Simulation summary

compound & symmetry & system & lab value & functional & result \\
\hline
orthorhombic Fe2CuGe2 & Pmma & compare: mixture & volume = 13.39 Å³/atom (diffraction) & RPBE & GGA-RPBE atomic volume 13.84 A^3/atom; ΔEf (RPBE) -0.063 eV/atom; maximum atomic moment m_max at the RPBE level 1.76 μ_B \\
Heusler Pd2ZrAl & Fm-3m & compare: structure & - & RPBE & GGA-RPBE atomic volume 17.21 A^3/atom; ΔEf (RPBE) -0.791 eV/atom \\
Sc5MgIn3 & P63/mcm & compare: elements & - & RPBE & GGA-RPBE atomic volume 23.80 A^3/atom; ΔEf (RPBE) -0.349 eV/atom; maximum atomic moment m_max at the RPBE level 0.13 μ_B \\
rhombohedral Sr4MoO6 & R-3c & compare: mixture & - & RPBE & GGA-RPBE atomic volume 15.98 A^3/atom; ΔEf (RPBE) -2.332 eV/atom; maximum atomic moment m_max at the RPBE level 0.98 μ_B \\
tetragonal Ag2CuSbTe4 & I-42m & compare: mixture & - & RPBE & GGA-RPBE atomic volume 33.56 A^3/atom; ΔEf (RPBE) -0.061 eV/atom \\
orthorhombic MgPt5 & Cmmm & compare: elements & - & RPBE & GGA-RPBE atomic volume 15.87 A^3/atom; ΔEf (RPBE) -0.400 eV/atom \\
monoclinic Li3BaAg & P21/m & compare: mixture & - & RPBE & GGA-RPBE atomic volume 29.08 A^3/atom; ΔEf (RPBE) -0.097 eV/atom; maximum atomic moment m_max at the RPBE level 0.00 μ_B \\
cubic La3Sn & Pm-3m & compare: elements & volume = 33.65 Å³/atom (diffraction) & RPBE & GGA-RPBE atomic volume 33.32 A^3/atom; ΔEf (RPBE) -0.456 eV/atom; maximum atomic moment m_max at the RPBE level 0.00 μ_B \\
tetragonal YIn(AsO4)2 & I-4m2 & compare: mixture & - & RPBE & GGA-RPBE atomic volume 13.58 A^3/atom; ΔEf (RPBE) -1.681 eV/atom \\
tetragonal Nb4N5 & I4/m & compare: elements & volume = 11.28 Å³/atom (diffraction) & RPBE & GGA-RPBE atomic volume 11.49 A^3/atom; ΔEf (RPBE) -0.875 eV/atom \\
cubic Cr4Al13Si4 & F-43m & compare: mixture & - & RPBE & GGA-RPBE atomic volume 15.74 A^3/atom; ΔEf (RPBE) -0.166 eV/atom; maximum atomic moment m_max at the RPBE level 0.38 μ_B \\
rhombohedral Sc8CN3 & R-3m & compare: mixture & - & RPBE & GGA-RPBE atomic volume 16.84 A^3/atom; ΔEf (RPBE) -0.980 eV/atom \\
monoclinic Ge23O44(CO4) & C2 & compare: mixture & - & RPBE & GGA-RPBE atomic volume 14.69 A^3/atom; ΔEf (RPBE) -1.423 eV/atom \\
ScAu2Al & Fm-3m & compare: mixture & - & RPBE & GGA-RPBE atomic volume 18.41 A^3/atom; ΔEf (RPBE) -0.689 eV/atom \\
orthorhombic Y2CoSn6 & Cmmm & compare: mixture & - & RPBE & GGA-RPBE atomic volume 25.21 A^3/atom; ΔEf (RPBE) -0.375 eV/atom \\
triclinic Zr15N16 & P-1 & compare: elements & - & RPBE & GGA-RPBE atomic volume 12.61 A^3/atom; ΔEf (RPBE) -1.516 eV/atom \\
Zr4CoCu & P4/mcc & compare: mixture & - & RPBE & GGA-RPBE atomic volume 19.31 A^3/atom; ΔEf (RPBE) -0.191 eV/atom; maximum atomic moment m_max at the RPBE level 0.00 μ_B \\
cubic Y4Ge3 & I-43d & compare: mixture & - & RPBE & GGA-RPBE atomic volume 25.54 A^3/atom; ΔEf (RPBE) -0.873 eV/atom \\
hexagonal BaCuBi & P63/mmc & compare: mixture & volume = 30.43 Å³/atom (diffraction) & RPBE & GGA-RPBE atomic volume 32.88 A^3/atom; ΔEf (RPBE) -0.564 eV/atom \\
In32P31N & P-43m & compare: mixture & - & RPBE & GGA-RPBE atomic volume 26.83 A^3/atom; ΔEf (RPBE) -0.220 eV/atom \\
SbTeSe4 & P2/m & compare: mixture & - & RPBE & GGA-RPBE atomic volume 38.41 A^3/atom; ΔEf (RPBE) -0.029 eV/atom \\
scheelite hafnium germanate & - & compare: mixture & volume = 10.34 Å³/atom (diffraction) & RPBE & GGA-RPBE atomic volume 10.90 A^3/atom; ΔEf (RPBE) -2.336 eV/atom \\
orthorhombic molybdenum boron carbide & Cmcm & compare: mixture & - & RPBE & GGA-RPBE atomic volume 10.55 A^3/atom; ΔEf (RPBE) -0.245 eV/atom \\
rhombohedral ordered Zr0.75Ti0.25N & R-3m & compare: mixture & - & RPBE & GGA-RPBE atomic volume 11.69 A^3/atom; ΔEf (RPBE) -1.510 eV/atom \\